PBE run on GeSi5N8 in Pm finished: polycrystalline transverse sound velocity = 5.619 km/s, Θ_D (elastic) = 839.7 K
PBEsol run on Zn2SiGeN4 in #7, under biaxial strain of -1% in the (001) plane finished: total energy per atom referenced to zero strain = 2.700 meV/atom, average of the two in-plane principal stresses (tension taken as positive) = -3.877 GPa
PBE run on GaAl2PAs2 in Imm2 finished: lowest q = 0 optical phonon frequency ν_opt (minus sign if imaginary) = 94.74 cm^-1
PBE run on GeBi2Te4, 2D slab, uniaxially strained in-plane by -1%, normal to a shortest lattice vector finished: total energy per atom referenced to zero strain = 0.570 meV/atom, in-plane uniaxial stress (+ tensile, − compressive) = -0.737 N/m
PBE run on PrMn9Bi5 in #194 finished: volume = 22.5 Å³/atom
PBEsol run on CrCuTe2 in #123 finished: net magnetic moment μ = 0.90 μB per atom
PBEsol run on Ba2TiMnO6 in #225 (remark: not the ground state; doubtful) finished: directionally averaged hole effective mass (harmonic mean) = 3.814 m_e
PW91 run on AlGaB2N4 in #38, uniaxial strain ∥ [001]: -1% finished: directionally averaged hole effective mass (harmonic mean) = 0.639 m_e
PBEsol run on titanium ditelluride (TiTe2), 2D slab finished: distance between the outermost atomic planes = 3.504 Å, cell length a = 3.656 Å, Ti-site bond length averaged over the 6 nearest neighbours = 2.743 Å
PBEsol run on Ti3W3Ru7 in R3m, +1.2% biaxial strain in the (0001) plane finished: cell length a = 5.075 Å, cell parameter along the c axis = 26.17 Å, mass density = 11.97 g/cm^3, mean distance to the closest neighbouring atom = 2.578 Å, shortest W–neighbor distance in the first coordination shell = 2.638 Å, distance from W to its farthest first-shell neighbor = 3.205 Å
GFN1-xTB (tight binding) run on zinc-blende AlAs in F-43m (remark: without LO-TO splitting) finished: ω_max(Γ) = 338 cm^-1 [expt.: highest zone-centre phonon = 363 cm⁻¹ (zinc blende, Raman)]
TPSS run on HfTi3Si8 in C222, -3.6% biaxial strain in the (001) plane finished: electronic density of states near the Fermi level (within about 0.4 eV) = 0.331 states/eV per atom
PBE run on wurtzite aluminum nitride in #186, under biaxial strain of +2% in the (0001) plane (remark: without LO-TO splitting) finished: ω_max(Γ) = 693 cm^-1 [expt.: AlN (F-43m): highest zone-centre phonon = 646 cm⁻¹ (film, infrared spectroscopic ellipsometry)]
AM05 run on NiPt in #166 finished: electronic density of states near the Fermi level (within about 0.2 eV) = 1.524 states/eV per atom, ⟨v_F⟩ = 3.283 10⁵ m/s, DOS spin polarization near E_F = -62.79 %, largest local magnetic moment (spin contribution) = 0.746 Bohr magnetons [expt.: Ni0.5Pt0.5 (alloy, Fm-3m): ordered moment = 0.28 μB (for Ni, magnetic diffuse neutron scattering)]
Tersoff (force field) run on GeSi5 in #6, [010]–[001] shear strain: +2.4% finished: total energy per atom referenced to zero strain = 1.737 meV/atom, shearing stress = 1.137 GPa
r2SCAN+rVV10 run on Si2C3 in R3m, at 3 GPa finished: electronic density of states near the Fermi level (within about 0.2 eV) = 0.127 states/eV per atom
PBE run on CrTiHfN3 in I4mm, +4.5% shear strain between [110] and [001] finished: electronic density of states near the Fermi level (within about 0.2 eV) = 0.379 states/eV per atom, DOS spin polarization near E_F = -1.11 %, largest local magnetic moment (spin contribution) = 2.645 Bohr magnetons, total energy per atom referenced to zero strain = 8.082 meV/atom, shearing stress = 5.665 GPa
HSE06 run on MgZnO2 in Pm finished: calculated VBM–CBM gap = 3.36 eV [expt.: Mg0.5Zn0.5O (alloy): band gap = 4.5 eV (film)]
PBE+D3 run on In3Ga3As5Sb in #8, uniaxial strain ∥ [010]: +2.25% finished: calculated VBM–CBM gap = 0.00 eV
SCAN run on WSSe in #164 (remark: doubtful: it includes the strain energy of another functional's geometry) finished: formation energy from the elements = -0.66 eV/atom
PBEsol run on ordered Sn0.25Ge0.75O2 in #65, uniaxial strain ∥ [010]: +1.2% finished: CBM effective mass = 0.20 m_e
PBE run on calcium fluoride (CaF2) in #123 finished: energy relative to the Pnma phase = 188.1 meV/atom
PBEsol run on monoclinic BaBiO3 in C2/m, +1.5% biaxial strain in the (001) plane, other dimensions held finished: calculated VBM–CBM gap = 0.00 eV
PBE run on Ba3Ti2ZrO9 in #65, under biaxial strain of -2.4% in the (001) plane finished: volume = 13.3 Å³/atom
r2SCAN run on Cd2AsI in #156, in the Hg2AsI lattice finished: electronic density of states near the Fermi level (within about 0.2 eV) = 0.128 states/eV per atom
PBE run on manganese diselenide (MnSe2) in #62 finished: electronic density of states near the Fermi level (within about 0.4 eV) = 0.449 states/eV per atom, largest local magnetic moment (spin contribution) = 2.859 Bohr magnetons [expt.: MnSe2 (cubic, Pa-3): ordered moment = 5 μB (for Mn, 4.2 K)]
PET-MAD-S 1.6 (machine-learned potential) run on ordered W0.75Mo0.25O3 in #25 (remark: without LO-TO splitting) finished: ω_max(Γ) = 1017 cm^-1
CHGNet 0.3.0 (machine-learned potential) run on W3S4Se2, 2D slab, in-plane ε_xx = ε_yy = -1.2% finished: total energy per atom referenced to zero strain = 3.454 meV/atom, mean in-plane 2D stress (positive = tensile) = -1.622 N/m
PBE run on Mn2Ta2O7 in #227, under biaxial strain of +1.6% in the (001) plane (remark: not the ground state) finished: CBM effective mass = 0.40 m_e
r2SCAN run on Zn4SnSiO8 in #82 finished: calculated VBM–CBM gap = 2.36 eV
PBE run on indium (In) in #221 (remark: doubtful) finished: ⟨v_F⟩ = 13.21 10⁵ m/s
EAM (force field) run on L10 PdFe in #123 finished: incompressibility = 175 GPa